First-principles data

Task: estimate the r2SCAN result for rhombohedral CoCuO3 in #148.
Answer: formation energy -0.93 eV/atom

Task: estimate the r2SCAN result for hexagonal Zr6CoIn2 in #189.
Answer: formation energy -0.31 eV/atom

Task: estimate the PBEsol result for InGaS2Se in Cm.
Answer: formation energy -0.57 eV/atom

Task: estimate the N12 result for monoclinic Pt6Ni2Al in #12 (remark: doubtful: it includes the strain energy of another functional's geometry).
Answer: formation energy -0.34 eV/atom

Task: estimate the PBEsol result for Cs2Mg2Zn6AsP5 in Fmm2.
Answer: formation energy -0.39 eV/atom

Task: estimate the LDA result for monoclinic Ca3Ga4Al2 in #12 (remark: doubtful: it includes the strain energy of another functional's geometry).
Answer: formation energy -0.48 eV/atom

Task: estimate the SevenNet-0 (machine-learned potential) result for orthorhombic Ga2AlP3 in #22.
Answer: formation energy -0.01 eV/atom

Task: estimate the r²SCAN+D4 result for tetragonal B5N4P in #82.
Answer: formation energy -0.82 eV/atom

Q: What does rev-vdW-DF2 give for monoclinic MnPtSe2S2 in #10 (remark: not the ground state)?
A: The formation energy is -0.46 eV/atom.

Q: What does OFR2 give for monoclinic Zr6N5O in #12 (remark: doubtful: it includes the strain energy of another functional's geometry)?
A: The formation energy is -2.09 eV/atom.

Q: What does SCAN give for rhombohedral Mg3Zn3Se4O2 in #155?
A: The formation energy is -1.07 eV/atom.

Q: What does LDA give for NaScGe2O6 in C2/c (remark: doubtful: it includes the strain energy of another functional's geometry)?
A: The formation energy is -2.47 eV/atom.

Task: estimate the PBEsol result for Ca2Pd6Sb in C2/m.
Answer: formation energy -0.59 eV/atom

Task: estimate the OFR2 result for tetragonal Nb2RhCo in #123 (remark: doubtful: it includes the strain energy of another functional's geometry).
Answer: formation energy -0.23 eV/atom

Q: What does MS-PBEl give for orthorhombic Au3Cu in #47 (remark: doubtful: it includes the strain energy of another functional's geometry)?
A: The formation energy is -0.04 eV/atom.
In experiments on Au3Cu (phase not stated), the formation enthalpy is -16.1 kJ/mol (298 K).

Task: estimate the optB88-vdW result for tetragonal Zr2TaGe2 in #127.
Answer: formation energy -0.63 eV/atom

Q: What does r2SCAN give for triclinic K2In2IBr5 in #1?
A: The formation energy is -1.41 eV/atom.

Task: estimate the LAK result for rhombohedral Ba4IrS6 in #167.
Answer: formation energy -1.82 eV/atom

Task: estimate the r2SCAN result for rhombohedral Sr3CaPt2Pd in #160.
Answer: formation energy -0.73 eV/atom

Task: estimate the PET-MAD-S 1.6 (machine-learned potential) result for Mg4AgIn5 in P4/mmm.
Answer: formation energy -0.12 eV/atom

Q: What does MACE-MPA-0 (machine-learned potential) give for monoclinic In3BNP3 in #8?
A: The formation energy is -0.05 eV/atom.

Q: What does MACE-MPA-0 (machine-learned potential) give for orthorhombic Pd5Te in #65?
A: The formation energy is -0.19 eV/atom.

Task: estimate the r²SCAN+SOC result for monoclinic Ca2Au2MgZn3Ga2 in #5.
Answer: formation energy -0.49 eV/atom

Q: What does PET-MAD-S 1.6+D3(BJ) (machine-learned potential) give for monoclinic Sn3S4Se2 in #12?
A: The formation energy is -0.54 eV/atom.

Q: What does GAM give for monoclinic Sc2In4Te5S3 in #6 (remark: doubtful: it includes the strain energy of another functional's geometry)?
A: The formation energy is -0.45 eV/atom.

Q: What does r2SCAN give for orthorhombic Y2Co2Ga in #65 (remark: doubtful)?
A: The formation energy is -0.33 eV/atom.

Task: estimate the HSE06+D3(BJ) result for HfZrVTeSe5 in P1 (remark: doubtful: it includes the strain energy of another functional's geometry).
Answer: formation energy -1.18 eV/atom

Q: What does r²SCAN+D4 give for Mg2Si in Pnma (remark: doubtful: it includes the strain energy of another functional's geometry)?
A: The formation energy is -0.13 eV/atom.
Measurements on Mg2Si (Fm-3m) find a formation enthalpy of -67 kJ/mol, or -0.23 eV/atom.

Task: estimate the r²SCAN+D3(BJ)-ATM result for trigonal KPtO6I in #149.
Answer: formation energy -0.84 eV/atom

Q: What does HSE06 give for monoclinic Cu2SiTe3 in #9 (remark: doubtful: it includes the strain energy of another functional's geometry)?
A: The formation energy is -0.19 eV/atom.

Q: What does PBEsol give for monoclinic Ca2WSeO8 in #13?
A: The formation energy is -2.22 eV/atom.

Q: What does r²SCAN+rVV10 give for a 2D sheet of monoclinic HfSTe in #10 (thickness 1 layer)?
A: The formation energy is -1.33 eV/atom.